{"formula": "PdSn", "sg": "Pnma", "xc": "DFT (r2SCAN)", "density of states within about 0.2 eV of the Fermi level [states/eV per atom]": 0.230}
{"formula": "ordered In0.2Al0.8P", "sg": "Imm2, #44", "case": "+4.5% shear strain between [100] and [001]", "xc": "GFN1-xTB (tight binding)", "energy relative to the unstrained cell [meV/atom]": 6.307, "shear stress [GPa]": 2.003}
{"formula": "L12 Mn3Ge", "sg": "Pm-3m", "case": "+1% biaxial strain in the (001) plane", "xc": "DFT (r2SCAN)", "lowest optical phonon at the zone centre (negative if imaginary) [cm⁻¹]": 176.5}
{"formula": "Nb2W5", "sg": "R-3m, #166", "case": "+1% biaxial strain in the (0001) plane", "xc": "DFT (PBEsol)", "density of states within about 0.2 eV of the Fermi level [states/eV per atom]": 0.388, "energy relative to the unstrained cell [meV/atom]": 4.243, "mean in-plane stress, positive in tension [GPa]": 4.310}
{"formula": "wurtzite-derived N2SiZn", "case": "+5.4% shear strain between [001] and [100]", "xc": "vdW-DF-cx", "calculated smallest direct gap [eV]": 3.654}
{"formula": "PdRuTi4", "sg": "P4/mmm, #123", "case": "-3% biaxial strain in the (001) plane, other dimensions held", "xc": "HISS", "energy relative to the unstrained cell [meV/atom]": 38.23, "mean in-plane stress, positive in tension [GPa]": -14.42}
{"formula": "epsilon-NTi2", "case": "-0.75% uniaxial strain along [110]", "xc": "DFT (PBEsol)", "volume [Å³/atom]": 12.0, "lab value": "unstrained NTi2 (P42/mnm): volume = 12.37 Å³/atom (diffraction)"}
{"formula": "ordered Cs0.5Rb0.5Br0.75I0.25", "sg": "Cmmm, #65", "xc": "DFT (r2SCAN)", "mean distance from Cs to its 6 nearest neighbours [Å]": 3.631}
{"formula": "Au2GaNi", "sg": "Pmmm, #47", "xc": "r²SCAN+rVV10", "density of states within about 0.2 eV of the Fermi level [states/eV per atom]": 0.543, "mean Fermi velocity [10⁵ m/s]": 5.509}
{"formula": "β-BW", "sg": "Cmcm, #63", "xc": "revTPSS", "density of states within about 0.2 eV of the Fermi level [states/eV per atom]": 0.399, "mean Fermi velocity [10⁵ m/s]": 6.669}
{"formula": "AlNTi2", "sg": "R-3m, #166", "xc": "DFT (PBEsol)", "volume [Å³/atom]": 13.0}
{"formula": "In3Zr4", "sg": "P6/mmm, #191", "xc": "optB88-vdW", "density of states within about 0.2 eV of the Fermi level [states/eV per atom]": 0.417}
{"formula": "KNbO3", "sg": "Amm2, #38", "case": "+2.25% shear strain between [001] and [100]", "xc": "DFT (PBEsol)", "energy relative to the unstrained cell [meV/atom]": 1.568, "shear stress [GPa]": 1.840}
{"formula": "AsNbO4", "sg": "Cmc2_1, #36", "xc": "DFT (PBEsol)", "remark": "doubtful", "hole mass (harmonic mean over directions) [m_e]": 1.932}
{"formula": "Cd3N2", "sg": "C2/m, #12", "xc": "PET-MAD-S 1.6 (machine-learned potential)", "lowest optical phonon at the zone centre (negative if imaginary) [cm⁻¹]": 41.43}
{"formula": "CSn7", "sg": "Pm, #6", "case": "+3.6% shear strain between [001] and [010]", "xc": "OFR2", "density of states within about 0.2 eV of the Fermi level [states/eV per atom]": 0.222}